DFT results

[DFT (PBE)] Pb₂RuSnO₆ in I4/m: net magnetization = 0.20 μB/atom
[WC] MoSi₂C₃ in P3m1, +1.5% (0001) biaxial strain: volume per atom = 11.5 Å³ per atom
[PET-OMat-S (machine-learned potential)] In2Ga2SSe3, sheet, -0.75% biaxial strain in its plane: E(ε) − E(0) = 0.871 meV/atom, avg. in-plane σ2D (tension > 0) = -0.576 N/m
[PET-OMat-S (machine-learned potential)] GeSiO4 in C2221, +2% uniaxial strain along [001], other dimensions held: E(ε) − E(0) = 0.758 meV/atom, σ (uniaxial, tension positive) = 0.827 GPa
[PET-MAD-S 1.6 (machine-learned potential)] CdI2-type silicon(IV) sulfide (remark: doubtful: it includes the strain energy of another functional's geometry): formation energy = -0.64 eV atom⁻¹ [experiment: SiS2 (Ibam): formation enthalpy -250 kJ/mol (298 K, thermochemical tables)]
[DFT (PBEsol)] FePt₂Ni in P6̄m2: ρ = 15.80 g/cm³, average nearest-neighbor distance ⟨dNN⟩ = 2.628 Å, a = 2.685 Å, unit cell dimension c = 8.493 Å, mean Pt-site bond distance (CN = 12) = 2.657 Å [experiment: FePt2Ni (ferronickelplatinum, P4/mmm): density 15.39 g/cm³]
[DFT-LDA] CoPt2Ni2Si4 in P3m1, +0.5% uniaxial strain along [0001]: volume per atom = 13.5 Å³ per atom
[r2SCAN meta-GGA] AgNi₂Sb in R3̄m, P = 4.5 GPa: theoretical bandgap = 0.00 eV
[DFT-LDA] PbSi₅C₆ in P3m1, -3.6% (0001) biaxial strain: E(ε) − E(0) = 51.87 meV/atom, mean biaxial stress (tension positive) = -21.92 GPa
[DFT-LDA] yttrium monochloride (YCl) in R3̄m, using the ZrCl cell parameters: DOS at EF = 1.155 states/eV per atom, average band velocity magnitude at EF = 1.676 10⁵ m/s
[DFT (PBEsol)] Zr₆C₅ in C2/m: theoretical bandgap = 0.00 eV
[DFT (PBEsol)] PbCdBr4, sheet, +1% biaxial strain in its plane: IP = 6.73 eV
[DFT (PBEsol)] C15 CaPt₂ in Fd3̄m: volume per atom = 18.3 Å³ per atom
[GFN1-xTB (tight binding)] zinc-blende cuprous chloride, -0.75% (110) biaxial strain: volume per atom = 20.8 Å³ per atom [experiment: unstrained CuCl (F-43m): volume 19.90 Å³/atom (diffraction)]
[DFT (PBE)] SnGe6Si in P3m1: volume per atom = 25.0 Å³ per atom
[GLLB-SC] Ge₃TiO₈ in Immm, using the Ge₃SiO₈ cell parameters: mh* (harmonic average over directions) = 1.492 m0